rhombohedral ordered In0.8Ga0.2As0.6Sb0.4 in R3m, no. 160 by MACE-MPA-0 (machine-learned potential) => atomic volume 31.2 Å³ per atom
trigonal LaGaN2 in P3121, no. 152 by hybrid DFT (HSE06) => atomic volume 15.1 Å³ per atom
rhombohedral LiFeHf2O6 in R3, no. 146 by MACE-MPA-0 (machine-learned potential) => atomic volume 11.7 Å³ per atom
Na2LiBa3SbBi2 in Amm2 by MACE-MPA-0 (machine-learned potential) => atomic volume 36.0 Å³ per atom
rhombohedral ScTi5Zn7 in R3m, no. 160 by MACE-MPA-0 (machine-learned potential) => atomic volume 15.9 Å³ per atom
orthorhombic Cs2GeF2BrCl3 in Fmm2, no. 42 by DFT (PBEsol) => atomic volume 28.4 Å³ per atom
orthorhombic Ca3PbH2 in Cmcm, no. 63 by DFT (PBEsol) => atomic volume 21.5 Å³ per atom; vs measured: volume = 22.45 Å³/atom (296 K, diffraction)
ZnAlAsS in R3m by hybrid DFT (HSE06) => atomic volume 21.5 Å³ per atom
hexagonal Mg3Ir2CuIn3 in P-62m, no. 189 by PET-MAD-S 1.6 (machine-learned potential) => atomic volume 17.9 Å³ per atom
In3Bi3SeS7 in Cm by DFT (r2SCAN) => atomic volume 27.3 Å³ per atom
cubic Ti3AlIr4Co16 in P-43m, no. 215 by DFT (PBEsol) => atomic volume 11.7 Å³ per atom
tetragonal Ni2AuZn in I-4m2, no. 119 by DFT (PBEsol) => atomic volume 12.6 Å³ per atom